Computed values

Compound & Symmetry & System & experiment & Functional & Remark & Result \\
\hline
SnHg2Se2Te & Immm & - & - & TPSS & - & density of states within about 0.2 eV of the Fermi level 0.256 states/eV per atom \\
AgCuCl2 & P3m1 & - & - & DFT (r2SCAN) & - & computed smallest direct gap 0.585 eV \\
V5O12 & C2 & lattice parameters set to Nb5O12 values & - & DFT (PBE) & - & mean distance to the nearest neighbour 1.705 Å; mean distance from the V site to its first shell of neighbours 1.898 Å \\
titanic chloride (TiCl4) & P2/c & - & TiCl4 (P21/c): volume = 29.62 Å³/atom (150 K, diffraction) & r²SCAN+D3(BJ) & - & volume 24 Å³/atom \\
Zn2SSe & P-4m2 & - & - & DFT (PBEsol) & - & computed smallest direct gap 1.554 eV \\
SnSi3 & Pmma & uniaxial strain ∥ [010]: +4.5%, transverse dimensions constant & - & DFT (PBE) & - & uniaxial stress, positive in tension 4.603 GPa \\
In3GaS6 & R3 & +1.5% isotropic strain within the (0001) plane & - & DFT (r2SCAN) & - & volume 22 Å³/atom \\
Pt3Ge & C2/m & 6 GPa & - & DFT (PBEsol) & doubtful & density of states within about 0.2 eV of the Fermi level 0.228 states/eV per atom \\
Ga4Se3S & P3m1 & - & Ga4Se3S (alloy, P-6m2): highest zone-centre phonon = 324.9 cm⁻¹ (300 K, Raman scattering) & PBE+D3(BJ) & without LO-TO splitting & highest zone-center phonon frequency 333 cm-1 \\
rock salt lanthanum monoantimonide & Fm-3m & - & - & PET-OMat-S (machine-learned potential) & without LO-TO splitting & highest zone-center phonon frequency 108 cm-1 \\
PbSnSe2 & R-3m & ε_[11-20] = +2.4%, uniaxial & - & DFT (r2SCAN) & - & volume 29 Å³/atom \\
CuZn & Pm-3m & on the lattice of AuZn & - & optB86b-vdW & without LO-TO splitting & highest zone-center phonon frequency 106 cm-1 \\
YSi & Pm-3m & - & YSi (Cmcm): density = 4.53 g/cm³ (X-ray) & DFT (PBE) & - & density 4.397 g/cm³; mean distance to the nearest neighbour 3.062 Å; lattice constant a 3.535 Å; shortest distance from Y to another atom 3.062 Å \\
CuAlCr2Te6 & R3 & - & - & DFT (PBEsol) & - & density of states within about 0.2 eV of the Fermi level 0.508 states/eV per atom; spin polarisation near the Fermi level 27.04 %; largest spin moment on one atom 2.749 μB \\
AlTaS2Se2 & Pm & - & - & r²SCAN+D3(BJ) & doubtful: the gap is so narrow that the bands may be crossed or inverted & computed smallest direct gap 0.106 eV \\
Hf2ZrO6 & P-3m1 & 15 GPa & - & DFT (r2SCAN) & - & lattice constant a 3.514 Å; lattice constant c 8.607 Å; density 9.816 g/cm³; mean distance to the nearest neighbour 2.143 Å; shortest distance from Zr to its first shell of neighbours 2.159 Å; longest distance from Zr to its first shell of neighbours 2.175 Å \\
GeGa2Te4 & R-3m & at 4.5 GPa & - & DFT-LDA & - & volume 24 Å³/atom \\
iron trigallide (FeGa3) & P42/mnm & +1.2% isotropic strain within the (001) plane & - & DFT-LDA & - & mean electron effective mass 1.00 m_e \\
LiAg & P3m1 & ε_[11-20] = +2%, uniaxial & - & SCAN & - & density of states within about 0.2 eV of the Fermi level 0.323 states/eV per atom; mean Fermi velocity 10.04 10⁵ m/s \\
Cr2MoO9 & P4/mmm & - & - & DFT-LDA & doubtful & density of states within about 0.4 eV of the Fermi level 0.468 states/eV per atom; spin polarisation near the Fermi level -9.46 % \\
CdZnO2 & Cm & 12 GPa & - & DFT-LDA & doubtful: the gap is so narrow that the bands may be crossed or inverted & computed band gap 0.1 eV \\
Ga2Al3BN6 & Cm & - & - & DFT (PBEsol) & - & mean electron effective mass 0.32 m_e \\
WMoTe4 & - & sheet, +2% biaxial strain in its plane & - & DFT (PBE) & - & energy relative to the unstrained cell 10.48 meV/atom; mean in-plane stress, positive in tension 2.173 N/m \\
GaAl2BAs4 & Cm & +0.8% uniaxial strain along [100] & - & HSE06@PBE & - & computed band gap 0.9 eV \\